Computed values

Compound	Space group	System	Theory	Remark	Result	observed
NaH2I	P21/m	-	r2SCAN+D3(BJ)	without LO-TO splitting	highest-frequency Γ mode without LO–TO splitting 4374 cm⁻¹	-
Ru3Ni2Al5	P4/mmm	-	r2SCAN	-	N(E) within ~0.2 eV of EF 0.536 states/eV per atom	-
TaNb	Cmmm	-	PET-OMAD-S (machine-learned potential)	-	Hill-averaged shear modulus GH 22.08 GPa; isotropic Young's modulus in the Voigt–Reuss–Hill (VRH) scheme 63.35 GPa; Poisson's ratio (Voigt–Reuss–Hill average) 0.434; longitudinal acoustic velocity (polycrystalline average) 3.840 km s⁻¹; transverse sound velocity vt of the polycrystalline aggregate 1.308 km s⁻¹; θD from the mean sound velocity 170.2 K	Nb0.5Ta0.5 (alloy, Im-3m): Debye temperature = 261 K
AlN	F-43m	+0.75% uniaxial strain along [111]	PET-OMat-S (machine-learned potential)	-	volume per atom 10.7 Å³/atom	unstrained AlN (P63mc): volume = 10.43 Å³/atom (diffraction)
aluminium niobate (AlNbO4)	P2/c	-	PET-MAD-S 1.6 (machine-learned potential)	-	K0 212 GPa	-
Y2ZnIn	Fm-3m	+1.5% (110) biaxial strain, out-of-plane dimension fixed	LDA	-	N(E) within ~0.2 eV of EF 0.780 states/eV per atom; average Fermi velocity 3.109 10⁵ m/s	-
TaNbBi2O10	Amm2	-	HISS	-	effective mass of electrons 0.86 m0	-
In2AlP3	P-3m1	-3% (0001) biaxial strain, out-of-plane dimension fixed	r2SCAN	-	average nearest-neighbor distance ⟨dNN⟩ 2.590 Å; minimum distance from Al to its nearest neighbors 2.513 Å; maximum first-shell Al–neighbour separation r_max 2.513 Å	-
AgGaSnO4	I-4	-	SevenNet-0 (machine-learned potential)	-	volume per atom 17.0 Å³/atom	-
NaAlS2	R-3m	-	PBEsol	-	K0 63 GPa	-
La2SeO5	Aem2	pressure: 8 GPa	r2SCAN	-	frequency of the lowest Γ-point optical mode (negative values denote imaginary frequencies) 57.23 cm⁻¹; mean clamped-ion dielectric constant 3.980; polarization-averaged long-wavelength refractive index 1.995	-
SbInO3	R3c	-	PBEsol	without LO-TO splitting	highest-frequency Γ mode without LO–TO splitting 654 cm⁻¹	-
InAl2P3	I-4m2	+2% biaxial strain in the (001) plane, other dimensions held	r2SCAN	-	calculated minimum direct band gap 2.130 eV	-
BiInS3	P21/m	+1.6% biaxial strain in the (010) plane	PBEsol	-	calculated E_gap 1.30 eV	BiInS3 (Pnma): band gap = 1.3 eV (film, 500 nm, optical absorption)
Rb2AsCl5	I4mm	-	MGGAC	-	calculated minimum direct band gap 4.066 eV	-
Cu5InAl4	P4/mmm	-	PBEsol	-	frequency of the lowest Γ-point optical mode (negative values denote imaginary frequencies) 32.77 cm⁻¹	-
Mo2CoB2	Immm	-	r2SCAN	-	N(E) within ~0.2 eV of EF 0.518 states/eV per atom; Drude plasma energy ħω_p averaged over directions 4.161 eV; direction-averaged ρλ 10.93 10⁻¹⁶ Ω m²	-
Sn4MgS5	R-3m	-	MACE-MPA-0 (machine-learned potential)	-	K0 59 GPa	-
CdHg4SSeTe3	Cm	-	PET-MAD-S 1.6+D3(BJ) (machine-learned potential)	-	volume per atom 31.5 Å³/atom	-
MgZrIrIn	F-43m	-	r2SCAN	-	C44 96.72 GPa; Poisson's ratio (Voigt–Reuss–Hill average) 0.328; longitudinal acoustic velocity (polycrystalline average) 4.678 km s⁻¹; transverse sound velocity vt of the polycrystalline aggregate 2.364 km s⁻¹; θD from the mean sound velocity 301.4 K	-
SrLa2HfO6	R-3	-	PBEsol	-	volume per atom 15.6 Å³/atom	-
Fe3Al2Si	P4/mmm	-	PBEsol	doubtful: it relaxed to a cell whose proportions differ from the given one's by over 8%	net spin moment 0.15 μB/atom	-
ZrNiAl-type LaPdSn	-	+3% uniaxial deformation along [11-20]	TM	-	N(E) within ~0.2 eV of EF 0.298 states/eV per atom	-
Ti4RuPd	P4/mmm	-3% (001) biaxial strain, out-of-plane dimension fixed	HISS	without LO-TO splitting	highest-frequency Γ mode without LO–TO splitting 387 cm⁻¹	-
InAu2Sb	Pm	-1.5% uniaxial deformation along [010]	r2SCAN+SOC	-	calculated E_gap 0.00 eV	-
Ti3Si5	P-62m	-	PBEsol+DMFT	-	largest screened d-shell local moment in the paramagnetic phase 0.115 μB; maximum equal-time d-shell moment 1.660 μB; quasiparticle mass renormalization 1.127	-
K2PbSe2O8	R-3m	-2.4% (11-20) biaxial strain, out-of-plane dimension fixed	PBEsol+D3	-	calculated minimum direct band gap 3.268 eV	-
Mo2Ni	I4/mcm	-	PBEsol	-	formation enthalpy 0.05 eV per atom	-
Fe6Co4NiPd	C2/m	-	HSE12s	doubtful: the cell isn't fully relaxed	volume per atom 12.7 Å³/atom	-
WRe2S5Te	P3m1	-	r2SCAN+D3(BJ)+SOC	-	N(E) within ~0.2 eV of EF 0.408 states/eV per atom; largest atomic spin magnetic moment 0.616 μB; maximum absolute local orbital moment 0.209 μB	-
Ag4TeS7	P1	-	PBEsol	-	effective mass of electrons 0.47 m0	-
Ti2Pt2GeSi	P-4m2	-	r2SCAN	-	formation enthalpy -1.03 eV per atom	-